Computed values

| Formula | Space group | System | Theory | Volume [Å³/atom] | experiment |
|---|---|---|---|---|---|
| potassium lanthanum tungsten oxide (KLaW2O8) | C2/m | - | r²SCAN+rVV10 | 14.2 | - |
| titanium nitride (Ti4N3) | P63mc | - | r²SCAN+rVV10 | 10.6 | - |
| Pt7RuN16 | R-3 | - | r2SCAN | 9.4 | - |
| lanthanum gallium oxide (La5Ga3O) | P4/ncc | no spin | r2SCAN | 27.6 | - |
| Ca2Ta2O7 | P21/c | - | r2SCAN | 14.6 | Ca2Ta2O7 (Fd-3m): volume 12.67 Å³/atom (diffraction) |
| TlYTe4 | P4/nbm | - | r2SCAN | 33.8 | - |
| Mg3SbN | Pm-3m | - | HSE06 | 16.4 | - |
| ordered Ba0.5Ca0.5I2 | P2/c | - | r²SCAN+rVV10 | 43.4 | - |
| niobium cobalt boride (Nb3Co4B7) | Cmcm | - | r2SCAN | 9.2 | volume 9.40 Å³/atom (diffraction) |
| titanium telluride (Ti3Te2) | I4/mmm | - | vdW-DF3-opt2 | 21.5 | - |
| In7Sc24AsS48 | R3 | - | r²SCANh | 21.3 | - |
| HfTaRe2 intermetallic | Fm-3m | - | r2SCAN | 16.7 | - |
| NaCl-type InAs | - | - | r2SCAN | 23.0 | InAs (F-43m): volume 27.79 Å³/atom (diffraction) |
| strontium iridium boride (SrIr2B2) | Fddd | - | r2SCAN | 15.3 | volume 15.19 Å³/atom (diffraction) |
| BiSrSe2F | P4/nmm | - | HSE06+D3 | 24.0 | - |
| titanium carbide (Ti4C3) | C2/m | - | r2SCAN | 11.5 | - |